Simulation summary

According to PBE, BaPtSb in P-6m2 (remark: doubtful) has an average DOS within approximately ±0.4 eV of the Fermi level of 0.561 states/eV per atom.
At the BLYP level, the (11-20) TaNbN surface in P3m1 (6.2 Å thick) shows an average DOS within approximately ±0.2 eV of the Fermi level of 0.727 states/eV per atom.
According to r²SCAN, the (110) L10 NiPd surface (5.7 Å thick) has a work function Φ of 4.86 eV.
At the WC level, the (11-20) ordered Mg0.5Cd0.5Se surface in R3m (8.5 Å thick) shows a calculated energy gap of 1.96 eV.
At the HSE06+D3(BJ) level, the (11-20) ZnHgSTe surface in P3m1 (6.5 Å thick) shows an EA of 3.87 eV.
According to LAK, the (001) surface of diamond cubic Si in Fd-3m (9.6 Å film, hydrogen-capped) has a VBM depth below vacuum of 5.41 eV.
At the PBE level, TiVC2 in R-3m shows an average DOS within approximately ±0.4 eV of the Fermi level of 0.405 states/eV per atom.
At the PW91 level, In2AlP3 in I-4m2 (remark: doubtful: it includes the strain energy of another functional's geometry) shows a ΔE_f of -0.36 eV/atom.
At the PBEsol+D3(BJ) level, a (001)-oriented surface of CaI2 (calcium iodide) in Pnnm (13.7 Å thick) shows a calculated smallest valence-to-conduction band gap at the same k-point of 3.633 eV.
At the WC level, a (100)-oriented surface of BiF3 (bismuth trifluoride) in Pnma (9.8 Å thick) (remark: doubtful: it includes the strain energy of another functional's geometry) shows a surface energy γ of 0.81 J m⁻².
According to WC, Tl substituting for Mg in K2MgZnF6 in Fm-3m (25% Tl) has a total spin magnetic moment of the cell of 1 μ_B and a highest spin moment of any atom of 0.381 μ_B.
At the PBE level, a two-dimensional structure of Ge4H (remark: doubtful: the gap is so narrow that the bands may be crossed or inverted) shows a calculated smallest valence-to-conduction band gap at the same k-point of 0.134 eV.
According to PET-OMat-S+D3(BJ) (machine-learned potential), skippenite (Bi2Se2Te) in R-3m has a V/N of 30.1 A^3/atom. Experimentally, it has a volume of 29.43 Å³/atom (diffraction).
At the LDA level, a sheet of WMo2S6 in Cm (1 layer) shows an EA of 4.41 eV.
At the HSE06 level, SrCaTi2O6 in I-42m shows a calculated energy gap of 3.71 eV.
According to PBE+D3, a two-dimensional structure of SnSSe in P21/m (1L) has a VBM depth below vacuum of 6.43 eV.
At the PBE+D3(BJ) level, a Zn dopant on an Al site (site 1 of 2) in InAl5N6 in P31m (1 in every 15 substituted) (remark: doubtful: it includes the strain energy of another functional's geometry) shows a substitution energy E_sub of 4.38 eV.
According to rVV10, a two-dimensional structure of 2H-molybdenum ditelluride (1L) has an orientationally averaged effective hole mass (harmonic average) of 0.703 m0.
At the B3LYP level, a Sn dopant on a Ga site (site 1 of 5) in Ga5AlP6 in P3m1 (Sn doping level: 20%) (remark: doubtful) shows a calculated largest E_g near the Fermi energy of 0.649 eV, a total spin magnetic moment of the cell of 0.500 μ_B and a highest spin moment of any atom of 0.101 μ_B.
According to PBEsol, BaSrAlNbO6 in I4/mmm has a ΔE_f of -3.02 eV/atom.
At the PBEsol level, BeGeAs2 in R3m shows an average DOS within approximately ±0.2 eV of the Fermi level of 0.049 states/eV per atom.
At the SevenNet-l3i5 (machine-learned potential) level, YNbO4 (yttrium niobate) in P21 shows a V/N of 12.5 A^3/atom. Measurements on YNbO4 (C2/c) find a volume of 12.36 Å³/atom (diffraction).
At the PBE+D3(BJ) level, a neutral S-on-W antisite (site 3 of 3) in TaW3S4Se4 in P3m1 (36-atom cell, from the pure elements) shows a formation enthalpy of 4.74 eV.
According to PBEsol, the (110) Ti2HfCN2 surface in I4/mmm (6.6 Å thick) has a work function Φ of 3.02 eV.